Calculated properties

crystal, symmetry, system, method, remark, theoretical E_gap [eV], measured
CuGa2AsSe2, I-4m2, on the lattice of CuGa2AsTe2, HSE06, -, 0.32, -
HfTiN2O, I4mm, -, HISS+SOC, -, 2.79, -
Ga₃P₂As, P3m1, "under biaxial strain of +3% in the (0001) plane, other dimensions fixed", LDA, -, 0.60, -
BiLiCa, I4/mmm, using the CaMgBi cell parameters, HSE12+SOC, -, 0.00, -
GaLa₃O, Pm-3m, -, sX-LDA, -, 0.00, -
BiLaO₂Se, P2₁/m, +3% strain applied along the [001] axis, r²SCAN, -, 2.48, -
In2BP3, Imm2, -, ωB97X, "doubtful: the run may have ended in a false, metastable or unconverged electronic or spin state", 5.51, -
LaAuO₂, P6₃/mmc, -, r²SCANh, -, 1.10, -
Sn₂BaCs₂Te₄, C2/m, -, r²SCAN+SOC, -, 0.84, -
Ca₂RbKAsSb, P4mm, -, HSE06, -, 2.02, -
InS (indium(II) sulfide), R-3m, -, LDA (VWN), -, 0.54, "InS (Pnnm): band gap = 1.9 eV (single crystal, 300 K, optical measurements)"
NaRbKSb, F-43m, -, HSEsol, -, 0.56, -
B1 magnesium selenide, -, -, GGA-PBEsol, -, 1.78, "MgSe (zinc blende, F-43m): band gap = 4.05 eV (300 K)"
ilmenite CdSnO3, R-3, -0.75% uniaxial strain along [11-20], GGA-PBEsol, -, 1.10, "unstrained CdSnO3 (ilmenite, R-3): band gap = 3.07 eV"
WP (tungsten monophosphide), P6₃/mmc, starting prototype: wurtzite, HSE06, -, 0.00, "WP (Pnma): band gap = 0 eV (a metal, no gap)"
InTe, Fmm2, -, HSE12, -, 1.24, "InTe (I4/mcm): band gap = 0.22 eV (polycrystal, optical absorption)"
Au₂Ni₄MnMgN₂, I4/mmm, -1% (100) biaxial strain, PBEsol+DMFT, not the ground state, 0.00, -
ZnTe (zinc telluride), P6₄22, +4.5% [0001]/[1-100] shear strain, GGA-PBEsol, -, 0.44, "unstrained ZnTe (sphalerite, F-43m): band gap = 2.25 eV (at Γ)"
Ga₆AuLa, P4/mmm, +2% (100) biaxial strain, HSE06, -, 0.00, -
AuAgRb₂Te₂, P-6m2, -, HSE06, -, 0.19, -
Cd₅S₂Se₃, R3m, -, HSE06, -, 1.54, -
Ti₃GeN₄O₂, P1, -, DD-PBE0, -, 3.86, -
Ga₅InSb₆, R3, +1% (0001) biaxial strain, GGA-PBEsol, -, 0.00, -
K2ClBr, P4/mmm, -, HSE06, -, 5.87, -